delta-AuSn (space group P63/mmc) / RPBE / calculated band gap: 0.00 eV; vs expt.: band gap 0 eV (B8_1, a metal, no gap)
diantimony trisulfide, sheet, uniaxially strained by +1.6% along a shortest lattice vector / BLYP / calculated band gap: 0.73 eV
Cd2SSe (space group P3m1) / GW (G0W0@PBEsol) / calculated band gap: 1.33 eV
rutile germanium(IV) oxide (space group P42/mnm, #136), at 6 gigapascals / HSE06@PBE / calculated band gap: 3.76 eV; vs expt.: GeO2 (rutile, P42/mnm) at ambient pressure: band gap 4.68 eV (10 K, optical absorption)